DFT results

Crystal  Symmetry  System  lab value  Functional  Remark  Result
monoclinic Co2La2Mg  C2/m  (010) facet, 11.4 Å film  -  PET-OMat-S (machine-learned potential)  -  surface energy σ 0.68 J m⁻²
Rb4BeP2  R-3m  -  -  DFT (PBEsol)  -  directionally averaged hole effective mass (harmonic mean) 1.695 mₑ; G_Hill 7.82 GPa; aggregate Young's modulus Y (VRH) 20.33 GPa; elastic constant C11 29.76 GPa; elastic constant C12 11.74 GPa
CuAu-type IrNb  -  -  -  optB88-vdW  -  density of states within about 0.4 eV of the Fermi energy 0.857 states/eV per atom
orthorhombic SnHfGe2O8  Cmmm  (010) facet, 9.9 Å film  -  DFT (r2SCAN)  -  EA 5.28 eV
α-SnO  P4/nmm  nanosheet, 2 layers  SnO (P4/nmm): optical gap = 4.2 eV (nanostructure, 1 layer, electron energy-loss onset)  r2SCAN+rVV10  -  calculated energy gap 1.20 eV
NiGa2O4  I41/amd  -  -  DFT (PBEsol)  -  density of states within about 0.4 eV of the Fermi energy 0.438 states/eV per atom; spin polarization near the Fermi level -99.95 %; largest atomic spin magnetic moment 1.491 Bohr magnetons
monoclinic SnCaBr4  C2/m  neutral calcium self-interstitial, 36-atom cell, from the pure elements  -  DFT (LDA)  -  formation energy E_f -1.54 eV
monoclinic Al2ZnTi5  C2/m  tin on the aluminum site, 1 in 8  -  hybrid DFT (HSE06)  -  substitutional energy 0.30 eV
orthorhombic Cd2Mg2S3Se  Pmmm  -  -  DFT (LDA)  -  polycrystalline shear wave velocity 3.065 km/s; θ_D from elastic constants 380.1 K
V5BGe3  P63/mcm  Pb substituting for Ge, 8.33% Pb  -  hybrid DFT (HSE06)  -  density of states within about 0.4 eV of the Fermi energy 0.485 states/eV per atom
gamma-Sr2GeSe4  -  -  volume = 28.70 Å³/atom (diffraction)  PET-OMAD-S (machine-learned potential)  -  V/N 28.1 Å^3/atom
RhPd4Zn5  P4/mmm  (101) surface, 5.9 Å film  -  DFT (PBEsol)  -  density of states within about 0.2 eV of the Fermi energy 0.407 states/eV per atom
cubic AlCr4Te8  F-43m  (001) facet, 5.5 Å film  -  PBEsol+DMFT  -  largest long-lived d-shell local moment in the paramagnetic state 3.470 Bohr magnetons; largest instantaneous d-shell magnetic moment 3.691 Bohr magnetons
rhombohedral NiNaAsO4  R-3  hydrogen on the oxygen site (3-fold site), 1 in 24  -  hybrid DFT (HSE06)  -  calculated largest energy gap near the Fermi level 2.362 eV; calculated HOMO-LUMO gap 2.362 eV; total magnetic moment per cell 11 Bohr magnetons; largest atomic spin magnetic moment 1.753 Bohr magnetons
cubic NiV7  Im-3m  copper on the nickel site, 1 in 4  -  vdW-DF  doubtful: it includes the strain energy of another functional's geometry  substitutional energy 0.78 eV
η-Cr3Nb3C  -  molybdenum on the niobium site, 1 in 12  -  hybrid DFT (HSE06)  -  substitutional energy 0.72 eV
Y2Sc3InN6  Pmm2  neutral Sc interstitial, 24-atom cell, from the pure elements  -  hybrid DFT (HSE06)  doubtful: it includes the strain energy of another functional's geometry  formation energy E_f 4.86 eV
trigonal BeBaAsH  P3m1  -  -  hybrid DFT (HSE06)  -  bulk modulus B_0 57 GPa
CoPt4Zn  P4/mmm  -  -  DFT (PBEsol)  -  lowest zone-centre optic mode frequency (negative when imaginary) 60.46 cm-1
tetragonal AuKC2  P4/mmm  cadmium on the gold site, 1 in 8  -  vdW-DF  doubtful: it includes the strain energy of another functional's geometry  substitutional energy 1.65 eV
Li4Si2Se5S  Cm  -  -  DFT (LDA)  -  directionally averaged hole effective mass (harmonic mean) 0.976 mₑ; enthalpy of mixing ΔH_mix from the Cmc21 end members Li2SiS3 and Li2SiSe3 3.440 meV per atom
L10 MnPt  -  ruthenium on the manganese site, 1 in 16  -  MACE-MPA-0 (machine-learned potential)  doubtful: it relaxed to a cell whose proportions differ from the given one's by over 8%  substitutional energy 1.36 eV
VTi3C3N  R3m  (11-20) surface, 7.5 Å film  -  MS-B86bl  -  density of states within about 0.2 eV of the Fermi energy 0.347 states/eV per atom
Sn2Ge2S3Se5  P3m1  neutral S-on-Sn antisite (next to 3 S and 3 Se), 36-atom cell, from the pure elements  -  SevenNet-l3i5+D3(BJ) (machine-learned potential)  -  formation energy E_f 2.50 eV
monoclinic Ag2TeO3  P21/c  (001) facet, 7.2 Å film  -  DFT (PBEsol)  -  calculated direct band gap 1.649 eV
monoclinic RbCsHOCl  Cm  (010) facet, 6.5 Å film  -  HSEsol  -  EA 1.60 eV
monoclinic In3Pd6Ag3AuNi2  Cm  -  -  DFT (PBEsol)  doubtful  density of states within about 0.4 eV of the Fermi energy 0.898 states/eV per atom; spin polarization near the Fermi level -36.00 %; largest atomic spin magnetic moment 0.670 Bohr magnetons; enthalpy of mixing ΔH_mix from the R3m end members AuAgPd2In and NiAgPd2In 8.129 meV per atom
rhombohedral MnSrF6  R-3m  chlorine on the fluorine site, 1 in 24  -  SOGGA  -  total magnetic moment per cell 12 Bohr magnetons; largest atomic spin magnetic moment 2.701 Bohr magnetons
trigonal Sc2YN3  P-3m1  neutral missing yttrium atom, 24-atom cell, from the pure elements  -  WC  doubtful: it includes the strain energy of another functional's geometry  formation energy E_f 8.91 eV
orthorhombic MoTiSi  Pnma  platinum on the molybdenum site, 1 in 8  -  r2SCAN+D3(BJ)-ATM+SOC  -  density of states within about 0.4 eV of the Fermi energy 0.551 states/eV per atom
Ag3CuIn8  P422  neutral In vacancy, 24-atom cell, from the pure elements  -  DFT (r2SCAN)  -  formation energy E_f 0.66 eV
cubic FeRuZrSc  F-43m  (110) facet, 6.7 Å film  -  HSE03  -  density of states within about 0.2 eV of the Fermi energy 0.487 states/eV per atom; spin polarization near the Fermi level -7.45 %; largest atomic spin magnetic moment 2.746 Bohr magnetons